Computed values

According to HISS, a (010) surface slab of TaPd6Cu5 intermetallic (about 12 Å thick ({110} on the underlying tetragonal axes), with Au for the outermost Cu) has a vacuum work function of 4.88 eV.
According to r²SCAN, a (010) slab of BaI2O6 (C2/c, monoclinic) (7.9 Å film) has a surface energy per unit area of 0.36 J m⁻².
According to HSE06, Sr4AgAu3Bi4 intermetallic (P-43m, cubic) has a computed E_gap of 0.00 eV.
At the HISS level, I substituting for Br in Fr2ScTlBr6 (Fm-3m) (1 in 24) shows a computed largest spacing between adjacent energy levels near the Fermi level of 4.773 eV and a computed energy gap between occupied and unoccupied states of 4.773 eV.
At the HSE06 level, a neutral O vacancy (site 3 of 3) in MgSO4 (Pmn21) (24-atom cell) shows an average outward displacement of the defect's nearest neighbors of -0.180 Å and a largest displacement magnitude among host-lattice atoms of 0.195 Å.
At the HISS+SOC level, the (100) surface of K2MgGeS4 (C2) (7.1 Å film) shows a computed minimum direct band gap of 4.441 eV.
At the HSE06 level, a (110) slab of monoclinic lanthanum niobate (9.8 Å film) shows a computed E_gap of 5.29 eV. As measured, bulk LaNbO4 (monoclinic fergusonite, C2/c) has a band gap of 4.35 eV (powder, UV-vis diffuse reflectance).
According to mBEEF, titanium zinc nitride (Ti2ZnN) (P6_3/mmc, hexagonal) has an electronic DOS in a window of about ±0.4 eV centered on the Fermi energy of 0.494 states/eV per atom.
At the r2SCAN+SOC level, a (100) slab of aluminum tin sulfide (AlSnS2) (I4/mcm, tetragonal) (7.8 Å film) shows a surface energy per unit area of 0.12 J m⁻².
At the EV93 level, CsIF (I4/mmm, tetragonal) shows a computed E_gap of 2.19 eV.
At the r2SCAN+SOC level, neutral antisite Ru on the Nb sublattice in TiNbRu6 intermetallic (P4/mmm, tetragonal) (32-atom cell, from the pure elements) (remark: doubtful: it includes the strain energy of another functional's geometry) shows an E_f of 1.04 eV.
At the r²SCAN level, a (11-20) slab of rubidium chromium selenide (RbCrSe2) (P-3m1, trigonal) (5.7 Å film) shows an E_vac − E_CBM of 3.57 eV.
At the GGA-PBEsol level, Ge5Si (P31m, trigonal) shows an E_form of 0.02 eV atom⁻¹.
At the MS-B86bl level, the (10-10) surface of ZrRuAl (P-62m) (14.7 Å film) shows a vacuum work function of 3.77 eV.
According to r2SCAN+rVV10, a two-dimensional crystal of titanium telluride (Ti3Te2) (I4/mmm, tetragonal) (1 layer) has an electronic DOS in a window of about ±0.2 eV centered on the Fermi energy of 0.760 states/eV per atom.
According to HSE06, the (10-10) surface of Rb2AgCoCl6 (P-3m1) (5.9 Å film) has a surface energy per unit area of 0.10 J m⁻².